Calculated properties

At the PET-OMat-S (machine-learned potential) level, Mg<sub>3</sub>SeTe<sub>2</sub> in Immm shows a lowest optical phonon at the zone centre (negative if imaginary) of 50.49 cm⁻¹.
At the rigid-ion Morse (force field) level, cassiterite (tin dioxide) (+0.75% shear strain between [100] and [001]) shows a lowest optical phonon at the zone centre (negative if imaginary) of 171.3 cm⁻¹.
At the MACE-MPA-0 (machine-learned potential) level, TiCo2Ga in P4/mmm shows a lowest optical phonon at the zone centre (negative if imaginary) of 147.0 cm⁻¹.
At the PET-MAD-S 1.6 (machine-learned potential) level, ordered Ge<sub>0.125</sub>Si<sub>0.875</sub> in P-43m (-3.6% biaxial strain in the (001) plane) shows a lowest optical phonon at the zone centre (negative if imaginary) of 132.9 cm⁻¹.
According to PBEsol, Li2AgAl in F-43m has a lowest optical phonon at the zone centre (negative if imaginary) of 182.7 cm⁻¹.
According to PBE+D3(BJ), ordered GaSe<sub>0.5</sub>S<sub>0.5</sub> in P6<sub>3</sub>mc (+2% uniaxial strain along [1-100], other dimensions held) has a lowest optical phonon at the zone centre (negative if imaginary) of 22.43 cm⁻¹.
According to PBE, RbCl in Pm-3m (+3% biaxial strain in the (111) plane) has a lowest optical phonon at the zone centre (negative if imaginary) of 61.40 cm⁻¹, a mean electronic relative permittivity of 2.542, a long-wavelength refractive index (mean over directions) of 1.595 and a birefringence (extraordinary less ordinary index) of 0.009. When unstrained RbCl (Fm-3m) is measured, the electronic permittivity is 2.18 (298 K) and the refractive index is 1.494 (powder, at 589 nm, grain immersion in white light).
At the CHGNet 0.3.0+D3(BJ) (machine-learned potential) level, F<sub>4</sub>KMnNa in I4mm shows a lowest optical phonon at the zone centre (negative if imaginary) of -122.8 cm⁻¹.